Simulation summary

compound	symmetry	experimental value	method	calculated E_gap [eV]
tetragonal magnesium antimonate	P4_2/mnm, #136	optical gap = 4.05 eV (the middle of three measurements from 3.86 to 4.3 eV, at an unstated temperature)	evGW0	4.18
Y2Mo3O12	Pba2	Y2Mo3O12 (phase not stated): optical gap = 4.1 eV (undoped, sol-gel sample, absorbs water, optical absorption)	HSE06	5.04
Cu2InBSe4	I-4	-	an optimally tuned hybrid with spin-orbit coupling	1.72
orthorhombic dizinc stannate	Pbam, #55	-	HSE06	3.18
Ba7Al4Sb9	Pmmn	-	r2SCAN+rVV10	0.00
orthorhombic Cd2MgSTe2	Cmc2_1, #36	-	HSE06	2.31
tetragonal Pd2Ti	I4/mmm, #139	-	PBEsol	0.00
hexagonal AlAuS2	P6_3/mmc, #194	-	r2SCAN+rVV10	1.87
eitelite C2MgNa2O6	-	-	HSE06	6.60
tetragonal BSi2V5	I4/mcm, #140	-	r2SCAN	0.00
cubic titanium(IV) carbonate	Pa-3, #205	-	DD-RSH-CAM	5.84
triclinic Bi12CoO28Ta3	P1, #1	-	r2SCAN	0.59
monoclinic Mg3S2Se	Cc, #9	-	HSE06	4.10
tetragonal AgN2P	I-42d, #122	-	HSE06	3.37
monoclinic AlInTe3	Cc, #9	-	HSE06	1.84
orthorhombic Ca2Cu	Pnma, #62	-	optB88-vdW	0.00
orthorhombic CuInS5Zn3	C222_1, #20	-	DD-r2SCANH with spin-orbit coupling	2.31
zincblende magnesium telluride	-	band gap = 3.5 eV (quoted in the Experimental column of Table 1)	G0W0 with spin-orbit coupling	4.06
orthorhombic IrLaO3	Pnma, #62	-	HSE06	2.30
antiperovskite AlNTi3	-	-	HSE06	0.00
ZrTaS4	P2/m	-	rev-vdW-DF2	0.00
defect chalcopyrite manganese gallium sulfide	-	band gap = 3.75 eV (single crystal, along c, spectroscopic ellipsometry)	HSE06	3.52
BaVO3	Pm-3m	-	r2SCAN	0.00
elpasolite cesium sodium yttrium fluoride	Fm-3m, #225	-	HSE06	9.30